According to LDA (VWN), FeAsS (P21/c) (remark: doubtful) has a calculated E_gap of 0.69 eV. When it is measured, the band gap is 0.78 eV. At the r²SCAN level, TaO2 (I41/a, No. 88) shows a calculated E_gap of 0.40 eV. In experiments on TaO2 (P42/mnm), the band gap is 0.3 eV (film, spectroscopic ellipsometry). At the PBEsol level, ordered Ga0.5Al1.5O3 (R3, No. 146) (+1.5% biaxial strain in the (11-20) plane, other dimensions held) shows a calculated E_gap of 4.44 eV. Measurements on Ga0.5Al1.5O3 (alloy, R-3c) find a band gap of 7.88 eV (film, XPS energy-loss onset). According to HSE06@PBE, cubic GaN has a calculated E_gap of 2.87 eV. Measurements on it find a band gap of 3.23 eV (zincblende, direct, modulated photoreflectance). At the HSE06 level, ScPb2AsO6 (Fm-3m, No. 225) shows a calculated E_gap of 4.29 eV. At the HSE06@PBE level, BaCdPF (P4/nmm, No. 129) (+4.5% biaxial strain in the (001) plane) shows a calculated E_gap of 1.46 eV. At the HSE03 level, Li2CdMn3O8 (R-3m, No. 166) (+3% biaxial strain in the (11-20) plane) shows a calculated E_gap of 2.62 eV. According to PBEsol, ZrMoN2 (C2/m, No. 12) (+0.8% biaxial strain in the (001) plane) has a calculated E_gap of 0.00 eV. At the HSE06@PBE level, LaZnPO (P4/nmm, No. 129) shows a calculated E_gap of 1.48 eV. When it is measured, the band gap is 1.5 eV (approximate). According to RPBE, Zr2TaMoC4 (C2/m) (+1.5% biaxial strain in the (100) plane) has a calculated E_gap of 0.00 eV. At the LDA level, rutile (TiO2) shows a calculated E_gap of 1.81 eV. When it is measured, the band gap is 3.0 eV (rutile). According to rSCAN, ordered Hf0.5Ti0.5TaO4 (Pm, No. 6) (at 8 GPa) has a calculated E_gap of 0.00 eV. At the PBE level, SnPbS4 (P3m1, No. 156) shows a calculated E_gap of 0.59 eV. According to PBE0@PBE, ZnHfO3 (R3c) (+4.5% shear strain between [11-20] and [0001]) has a calculated E_gap of 6.19 eV. According to r2SCAN+D3(BJ), bcc Na (at 2 GPa) has a calculated E_gap of 0.00 eV. In the lab, Na (bcc, Im-3m) at ambient pressure shows a band gap of 0 eV (a metal, no gap). At the revPBE level, SnGeSi4 (P3m1, No. 156) (+1.5% uniaxial strain along [1-100]) (remark: doubtful: the gap is so narrow that the bands may be crossed or inverted) shows a calculated E_gap of 0.12 eV. According to HSE03, YScInN3 (P3m1, No. 156) has a calculated E_gap of 2.02 eV. According to PBEsol, ordered Ta0.5Nb0.5N (Imm2, No. 44) (+0.8% biaxial strain in the (001) plane) has a calculated E_gap of 0.00 eV. At the HSE06@PBE level, SiO2 (P6322) shows a calculated E_gap of 7.24 eV. Experiment gives SiO2 (quartz, P3121) a band gap of 9.0 eV (approximate). According to revTPSS, TaCuAl10 (R-3) has a calculated E_gap of 0.00 eV. At the LDA level, VFe2Co (P4/mmm) (-1.5% uniaxial strain along [100]) (remark: doubtful) shows a calculated E_gap of 0.00 eV. At the LDA level, WMoN2 (Pmm2) (-1% uniaxial strain along [100]) shows a calculated E_gap of 0.00 eV. According to GW (G₀W₀@PBE), C3Si (P3m1) (+3.6% shear strain between [0001] and [1-100]) has a calculated E_gap of 1.99 eV. At the PBE0@PBE level, a sheet of CdTeMoO6 (-1.5% uniaxial strain in its plane, at right angles to a shortest lattice vector) shows a calculated E_gap of 5.35 eV.